DFT results

| crystal | space group | system | method | calculated E_gap [eV] | experiment |
|---|---|---|---|---|---|
| ZrTiN2O | Cm, monoclinic | under 5 GPa pressure | DFT (PBE) | 1.27 | - |
| SrAl2ZrO6 | P4/mmm, tetragonal | under 6 GPa pressure | HSE06@PBE | 3.68 | - |
| MoW2O9 | Cmmm | +1.5% uniaxial strain along [001] | DFT (PBE) | 0.25 | - |
| ordered W0.75Mo0.25S2 | P-6m2, hexagonal | [1-100]–[0001] shear strain: +0.75% | HSE06@PBE | 1.30 | W0.75Mo0.25S2 (alloy, P63/mmc): optical gap 1.9 eV (1 layer, reflectance contrast at room temperature) |
| SnGe3Se2Te2 | Pm, monoclinic | - | DFT (PBEsol) | 0.46 | - |
| rock-salt CdTe | Fm-3m | - | SCAN | 0.00 | CdTe (β, F-43m): band gap 1.44 eV (300 K) |
| CsPbBrCl2 | P4/mmm | - | DFT (PBEsol) | 1.43 | CsPbBrCl2 (alloy, Pnma): band gap 2.88 eV |
| ScCl3 | R-3 | +4.5% biaxial strain in the (0001) plane, other dimensions held | HSE06+D3(BJ) | 5.18 | - |